DFT results

Q: What does r²SCAN give for orthorhombic Sr$_{2}$Tl$_{3}$Bi$_{3}$ intermetallic [No. 69]?
A: The average volume per atom is 32 Å3/atom.

Q: What does r2SCAN+rVV10 give for Gd(OH)S·H2O [Cm]?
A: The average volume per atom is 12 Å3/atom.

Task: estimate the HSE06 result for rhombohedral VTcF$_{6}$ (vanadium technetium fluoride) [No. 148].
Answer: average volume per atom 15 Å3/atom

Q: What does r²SCAN give for CeNiBi [F-43m]?
A: The average volume per atom is 24 Å3/atom.

Q: What does PBE give for orthorhombic CsLu$_{2}$F$_{7}$ (cesium lutetium fluoride) [No. 65]?
A: The average volume per atom is 18 Å3/atom.

Task: estimate the r²SCAN result for tetragonal YPdSb$_{2}$ (yttrium palladium antimonide) [No. 129] (ISPIN = 1).
Answer: average volume per atom 24 Å3/atom

Q: What does r2SCAN+rVV10 give for K5Cu3Cl9 [I4mm]?
A: The average volume per atom is 25 Å3/atom.

Q: What does r²SCAN give for cubic TlCl (thallium chloride) [No. 225]?
A: The average volume per atom is 33 Å3/atom.
Experimentally, TlCl (Pm-3m) has a volume of 29.68 Å³/atom (diffraction).